First-principles data

Compound, Space group, System, observed, Functional, Result
B₁₄Si₃Ta₁₁TiW, Pmmn, -, -, r2SCAN, elastic modulus (E) 530 GPa
CuRbS₃Zr, P2₁/m, -, -, r2SCAN, compression modulus 41 GPa
MgFeV2O8, P-1, -, -, r2SCAN+U, calculated smallest direct gap 0.92 eV
K₂LiMgMnO₄, Fddd, -, -, r2SCAN+U, maximum magnetic moment on an individual atom 3.23 Bohr magnetons; magnetization 0.00 T; energy change from FM to the most stable non-FM ordering -6 meV per magnetic atom
BaCu₃, R3̄m, -, -, r2SCAN, modulus of rigidity (G) 22 GPa; elastic modulus (E) 58 GPa
ScAlO3, Pnma, (100) surface, -, "HSE06, as a correction to r2SCAN", electron affinity (EA) from the HSE06 hybrid functional 1.69 eV; HSE06 ionisation potential (IP) 8.35 eV
CO₃₂Sc₇V₇Zr, Cm, -, -, HSE06, heat of formation -2.91 eV per atom
CaNaSiTe₃, C2/m, -, -, HSE06, calculated smallest direct gap 2.69 eV; calculated E_gap with SO coupling 2.42 eV
AgMoO₈TeV, P1̄, (101̄) face, -, the study of adsorption in HSE06+D4 (starting from r2SCAN's structures), energy of adsorption of H₂O from the D4-corrected HSE06 hybrid functional -0.71 eV; energy of adsorption of NH₃ from the D4-corrected HSE06 hybrid functional -1.08 eV; HSE06+D4 adsorption energy difference (H₂O minus NH₃) 0.37 eV
Cd₁₀Mg₁₄Se₂₆Zn₃, R3m, -, -, r2SCAN, calculated density 4.32 g/cm³; energy relative to competing phases 50 meV/atom; cohesive energy 3.06 eV per atom
cubic AsB, F4̄3m, -, "density = 5.22 g/cm³ (zincblende, 300 K)", r2SCAN+rVV10, calculated density 5.23 g/cm³; energy relative to competing phases 7 meV/atom; cohesive energy 4.80 eV per atom
Ba2ZrSe2S2, I4/mmm, -, -, HSE06, calculated electronic band gap 1.09 eV
InTe₆Zn₅, R3m, -, -, r2SCAN, calculated density 5.75 g/cm³; energy relative to competing phases 33 meV/atom; DOS at the Fermi level 0.09 per eV per atom
Ni5Pt4, I4/mmm, (110) surface, -, r2SCAN, γ_surf 1.94 J/m²
AgF₂HI₂K₂, C222₁, vacant hydrogen site, -, "r2SCAN+rVV10, against HSE06's band edges", "energy of the defect's acceptor level (E_VBM = 0) 0.31 eV; ionization energy of the deepest defect level, measured from the nearer band edge 0.31 eV"
Th3P4-type As₄Th₃, -, -, band gap = 0.43 eV (experimental value quoted from the Gmelin handbook), HSE06, calculated smallest direct gap 0.74 eV